First-principles data

When lutetium niobate (P-4m2, No. 115) is calculated with SevenNet-0 (machine-learned potential), the enthalpy of formation is -3.0 eV/atom.

We ran CHGNet 0.3.0 (machine-learned potential) on high-temperature trivanadium pentoxide ((001)-plane biaxial strain: -2%) and found that its atomic volume is 11 Å³/atom. Measurements on unstrained V3O5 (C2/c) find a volume of 10.17 Å³/atom (diffraction).

We ran PBE0@PBE on ZrSi<sub>2</sub>N<sub>4</sub> (Pm, No. 6) (using the GeSi<sub>2</sub>N<sub>4</sub> cell parameters) and found that its theoretical E<sub>g</sub>^dir is 3.498 eV.

When the Ta-Co-Al compound TaCoAl<sub>2</sub> (P4/mmm, No. 123) is calculated with PBE (remark: doubtful), the spin polarisation near the Fermi level is -18.86 % and the largest local magnetic moment (spin contribution) is 0.385 μ_B.